Computed values

According to r2SCAN+rVV10, romarchite (tin(II) oxide) has a volume of 17.1 Å³/atom. Measurements on SnO (P4/nmm) find a volume of 17.46 Å³/atom (diffraction).
At the MACE-MPA-0 (machine-learned potential) level, Rb2SnI6 [Fm-3m] shows a volume of 46.3 Å³/atom. Measurements on it find a volume of 43.36 Å³/atom (diffraction).
According to GGA-PBE, the Y<sub>Zr</sub> defect in t-zirconium oxide (1 of 8 replaced) has a lattice constant a of 3.662 Å, a lattice constant c of 5.270 Å, a mean distance from the doped site to its 4 nearest neighbours of 2.281 Å and a change in volume per atom of 1.954 %.
At the PET-OMat-S+D3(BJ) (machine-learned potential) level, Mo<sub>3</sub>S<sub>5</sub>Se [Cm, no. 8] shows a volume of 17.8 Å³/atom.
According to DFT-LDA, W2SiGe3 [Amm2] (remark: doubtful: it includes the strain energy of another functional's geometry) has an energy of formation of -0.09 eV/atom.
According to PET-OMat-S (machine-learned potential), the (11-20) surface of ordered Hg<sub>0.4</sub>Zn<sub>0.6</sub>S [R3m, no. 160] (7.8 Å thick layer) has a surface energy of 0.20 J/m2.
According to GGA-PBEsol, Mn3Sn [P63/mmc] has a net moment of 1.25 μB/atom.
According to r2SCAN+rVV10, the Sn<sub>i</sub><sup>×</sup> defect in AuSn<sub>2</sub> [Fm-3m, no. 225] (24-atom host supercell, Sn-rich regime) (remark: doubtful: it includes the strain energy of another functional's geometry) has a defect formation energy of 2.00 eV.